Compound	Space group	Case	Functional	Remark	Result	observed
Sn4Ge3	C2/m, no. 12	at p = 2 GPa	DFT-PBE	-	cell length b 4.315 Å; volumetric mass density 6.674 g cm⁻³; ⟨d_NN⟩ 2.884 Å; volume strain ε_V -3.993 %	-
SnWSe4	P2/m, no. 10	at p = 3 GPa	rev-vdW-DF2	-	cell length b 3.524 Å; unit-cell parameter c 6.873 Å; volumetric mass density 7.631 g cm⁻³; ⟨d_NN⟩ 2.564 Å; shortest center-to-vertex distance in the Sn coordination polyhedron 2.768 Å; maximum distance from Sn to its first-shell neighbors 2.786 Å	-
BST50	Pm, no. 6	uniaxial [010] strain of +2.25%	DFT-PBEsol	-	cell length b 8.040 Å; volumetric mass density 5.577 g cm⁻³	-
SiSeI2	C2/m, no. 12	-	rev-vdW-DF2	-	cell length b 3.601 Å; volumetric mass density 4.666 g cm⁻³; ⟨d_NN⟩ 2.526 Å; conventional-cell β 117.9 degrees	-
Y2Cl3	C2/m	+3.6% biaxial strain in the (001) plane	DFT-PBE	-	cell length b 3.984 Å; volumetric mass density 3.302 g cm⁻³; ⟨d_NN⟩ 2.742 Å; shortest center-to-vertex distance in the Cl coordination polyhedron 2.709 Å; maximum distance from Cl to its first-shell neighbors 2.839 Å; out-of-plane strain ε_⊥ for the (001) orientation -1.563 %	Y2Cl3 (C2/m): a = 15.144, b = 3.825, c = 10.077 Å (powder, Guinier X-ray diffraction, on the paper's own axes)
AgPSe2	C2/m, no. 12	-	DFT-r2SCAN	doubtful	cell length b 8.135 Å	-
tantalum pentoxide	Pmmn, no. 59	-1% equibiaxial strain in (100)	DFT-PBE	-	cell length b 12.97 Å; unit-cell parameter c 3.870 Å	-
Pb2CdWO6	Imm2	-	DFT-r2SCAN	doubtful	cell length b 8.122 Å	-
silver(II) fluoride	-	two-dimensional crystal	DFT-PBE	-	cell length b 5.989 Å; ⟨d_NN⟩ 2.100 Å	-
CsFe2Se3	Cmcm	-	DFT-PBE	not the ground state; doubtful	cell length b 12.63 Å; ⟨d_NN⟩ 2.591 Å	b = 11.595 Å (single crystal, 4 K, single-crystal neutron diffraction, on the paper's own axes)
H4FeO2Cl2	C2/m	-	DFT-PBE	-	cell length b 8.534 Å; unit-cell parameter c 3.545 Å; volumetric mass density 2.291 g cm⁻³; ⟨d_NN⟩ 1.378 Å; conventional-cell β 103.2 degrees	a = 7.352, b = 8.561, c = 3.637 Å (298 K, X-ray powder diffraction, on the paper's own axes), density 2.358 g/cm³
NaAs	P2_12_12_1, no. 19	at p = 1 GPa	DFT-PBEsol	doubtful: the cell may not be fully relaxed	cell length b 6.093 Å; unit-cell parameter c 10.32 Å	-
InNa3Se2	Pmmm, no. 47	at p = 2 GPa	DFT-r2SCAN	doubtful: the k-mesh, or the interpolation on it, may be too coarse	cell length b 5.301 Å; volumetric mass density 3.289 g cm⁻³; ⟨d_NN⟩ 2.704 Å; shortest center-to-vertex distance in the Se coordination polyhedron 2.650 Å; volume strain ε_V -8.643 %	-